PET-OMAD-S (machine-learned potential) gives rhombohedral Sn₂Si₃C₄Ge (R3m) a C44 of 72.03 GPa, a Poisson's ratio from the Hill-averaged bulk and shear moduli of 0.259, a Vickers hardness (empirical model) of 11.72 GPa, a speed of sound (longitudinal, polycrystalline) of 6.841 km/s, a polycrystalline transverse sound velocity of 3.899 km/s and a θD from elastic constants of 530.5 K.

LDA gives monoclinic Nb₂CSe₂ (C2/m) a DOS near EF (about ±0.4 eV) of 0.251 states/eV per atom.

LDA gives trigonal Sn₂PtTe₆ (P3̄m1) a formation enthalpy of -0.23 eV per atom.

r²SCAN predicts that tetragonal Lu₂ZrInO (P4/mmm) has an atomic volume of 19.4 Å³/atom.

PBEsol gives powellite (CaMoO₄) (remark: without LO-TO splitting) a top zone-centre optical mode of 879 cm-1. Measurements on CaMoO4 (I41/a) find a highest zone-centre phonon of 877 cm⁻¹ (Raman spectroscopy).

HISS+SOC predicts that rhombohedral KAcTe₂ (R3̄m) has a calculated energy gap of 2.44 eV.

r²SCAN predicts that tetragonal RuCoNiAl₃ (P4mm) has a cell parameter a of 2.928 Å, a c lattice constant of 8.509 Å, a D_calc of 6.819 g/cm^3, an average nearest-neighbour interatomic distance of 2.497 Å, a minimum first-shell coordination distance d_min of Al of 2.464 Å and a d_max from Al to its first coordination shell of 2.928 Å.

r2SCAN+SOC gives monoclinic MgCu₂SiTe₃Se (Cm) an atomic volume of 26.2 Å³/atom.

r2SCANh+SOC gives hexagonal CdTe ((112̄0) biaxial strain, ε∥ = +3%, ε⊥ = 0) a calculated energy gap of 1.20 eV. When CdTe (P63mc) is measured, the band gap is 1.47 eV (film, UV-Vis absorption).

PET-OMat-S (machine-learned potential) gives cubic NiRh₃Al₈ (Pm3̄m) a formation enthalpy of -0.61 eV per atom.

PBEsol gives CaSnN2 (I-42d) a lowest zone-centre optic mode frequency (negative when imaginary) of 153.8 cm-1.

r2SCAN+D3(BJ) gives TeSe2 (C2) a formation enthalpy of -0.01 eV per atom.

optB88-vdW gives trigonal CaLaAg₂As₂ (P3̄m1) an atomic volume of 23.2 Å³/atom.

PET-OMat-S (machine-learned potential) predicts that monoclinic K₃Rh₃Te₅Se (Cm) has an arithmetic mean of the Voigt and Reuss shear moduli of 20.46 GPa, an isotropic Young's modulus in the Voigt–Reuss–Hill (VRH) scheme of 52.52 GPa, a highest zone-center phonon frequency of the computed cell of 198.4 cm-1, a formation energy referenced to the R3̄m phases of KRhSe₂ and KRhTe₂ of 10.91 meV/atom, a Poisson's ratio from the Hill-averaged bulk and shear moduli of 0.284 and a speed of sound (longitudinal, polycrystalline) of 3.458 km/s.

r2SCAN+D3(BJ) predicts that Nb4Se3S5 (Cm) has a mean separation ⟨d⟩ between selenium and its 3 closest neighbors of 2.599 Å and a mean separation ⟨d⟩ between sulfur and its 3 closest neighbors of 2.473 Å.

r²SCAN gives tetragonal TmBi₂Se₄Br (P4/mmm) an atomic volume of 29.3 Å³/atom.

PBEsol gives tetragonal BaAuGe₃ (I4mm) an atomic volume of 22.1 Å³/atom.

r²SCAN gives tetragonal V₃Si (P4/mmm) a ρλ figure of merit for basal-plane transport of 10.93 10⁻¹⁶ Ω m² and a ρλ along the c-axis of 10.99 10⁻¹⁶ Ω m².

r²SCAN gives tetragonal AgInTe₂ (I4̄2m) ((110) biaxial strain, ε∥ = +1%, ε⊥ = 0) an ε(0) of 10.9. As measured, unstrained AgInTe2 (I-42d) has a static permittivity of 16.1 (298 K).

WC predicts that CdHg2Te3 (P3m1) (remark: doubtful: it includes the strain energy of another functional's geometry) has a formation enthalpy of -0.23 eV per atom.

HSE06 predicts that Rb2Cu2HfS4 (C222) (+3% uniaxial strain along [001], other dimensions held) (remark: without LO-TO splitting) has a top zone-centre optical mode of 388 cm-1.

r²SCAN gives hexagonal SrPtO₃ (P6₃mc) a hole effective mass (harmonic mean over directions) of 2.080 m_0.

HSE06 gives tetragonal HfZrTi₂As₂ (I4mm) (pressure: 10 GPa) a calculated energy gap of 0.00 eV.

mBEEF gives hexagonal Ti₆GaAs₂ (P6̄2m) a formation enthalpy of -0.75 eV per atom.